Computed values

compound	space group	functional	remark	result	lab value
tetragonal BiOBr	-	LAK	-	a 3.987 angstrom; c-axis lattice parameter 8.526 angstrom	a = 3.915, c = 8.076 Å (tetragonal)
BaMn₂Sb₂	I4/mmm, No. 139	optB86b-vdW	-	a 4.331 angstrom; c-axis lattice parameter 13.971 angstrom	a = 4.397, c = 14.33 Å (tetragonal ThCr2Si2-type, single crystal, 300 K, single-crystal XRD)
FeOCl	Pmmn	revPBE	it relaxed far from the starting structure	a 3.404 angstrom; length of lattice vector b 3.739 angstrom; c-axis lattice parameter 10.289 angstrom	a = 3.302, b = 3.78, c = 7.917 Å (diffraction, on the paper's own axes)
rock-salt BaTe	Fm-3m	revPBE+D3	-	a 6.959 angstrom	a = 7.004 Å (cubic, 298 K)
Nb	-	HSE06 hybrid DFT	-	a 3.296 angstrom	a = 3.299 Å (298 K)
rutile CrO₂	P4₂/mnm, No. 136	vdW-DF2	-	a 4.513 angstrom; c-axis lattice parameter 2.978 angstrom	a = 4.423, c = 2.918 Å (rutile, powder XRD)
Cs₂Hg₆S₇	P4₂nm, No. 102	DFT (PBE)	-	a 14.337 angstrom; c-axis lattice parameter 4.257 angstrom	a = 14.063, c = 4.189 Å (tetragonal, 215 K)
RbAuCl₄	C2/c, No. 15	PBE0	-	a 12.656 angstrom; length of lattice vector b 6.017 angstrom; c-axis lattice parameter 10.276 angstrom; crystallographic angle β 101.89 deg	b = 5.902 Å (crystal structure determination, on the paper's own axes)